{"formula": "clinoenstatite-type MgGeO3 (001)", "case": "10.2 Å thick", "xc": "DFT (LDA)", "electron affinity [eV]": 4.24}
{"formula": "TaWSe2Te2", "sg": "P3m1", "case": "point defect I_Te (next to 3 W), with 25% iodine", "xc": "rev-vdW-DF2", "density of states within about 0.4 eV of the Fermi level [states/eV per atom]": 0.637}
{"formula": "AlB3N4", "sg": "Pm", "xc": "HSE06@PBE", "computed widest gap near the Fermi level [eV]": 4.249, "computed gap between filled and empty levels [eV]": 4.249}
{"formula": "ordered PtS0.5Se1.5", "sg": "P2/m", "case": "two-dimensional crystal, 1 ML", "xc": "DFT (LDA)", "remark": "doubtful: it includes the strain energy of another functional's geometry", "formation energy [eV per atom]": -0.27}
{"formula": "Na6MnCl8", "sg": "Fm-3m", "xc": "DFT-PBEsol", "computed band gap [eV]": 2.36}
{"formula": "orthorhombic GeSe", "case": "two-dimensional crystal, 1 ML", "experiment": "GeSe (Pnma): electron affinity = 4.27 eV (ionisation energy less the band gap)", "xc": "rev-vdW-DF2", "electron affinity [eV]": 3.54}
{"formula": "alpha-Ge3N4", "xc": "B3LYP", "computed band gap [eV]": 4.45}
{"formula": "TiSi2O6", "sg": "C2", "case": "F substituting for O (site 3 of 3), 1 in 24", "xc": "DFT (LDA)", "remark": "doubtful: it includes the strain energy of another functional's geometry", "substitution energy [eV]": 1.93}
{"formula": "Al5InAs6 (010)", "sg": "Cm", "case": "18.3 Å thick", "xc": "DFT-PBEsol", "surface energy [J/m²]": 0.81}
{"formula": "Sb2Te3", "sg": "Pnma", "experiment": "Sb2Te3 (R-3m): formation enthalpy = -0.122 eV per atom (at 298 K, by electromotive force measurements)", "xc": "PET-OMAD-S+D3(BJ) (machine-learned potential)", "formation energy [eV per atom]": -0.08}
{"formula": "LiNbO3", "case": "(0001) film, about 9 Å thick", "xc": "PW91", "electron affinity [eV]": 2.92}
{"formula": "MgTiO3", "case": "film with its surfaces parallel to the (0001) planes, ~9 Å thick, outermost Ti replaced by Ge", "xc": "DFT-HSE06", "ionization potential [eV]": 8.31}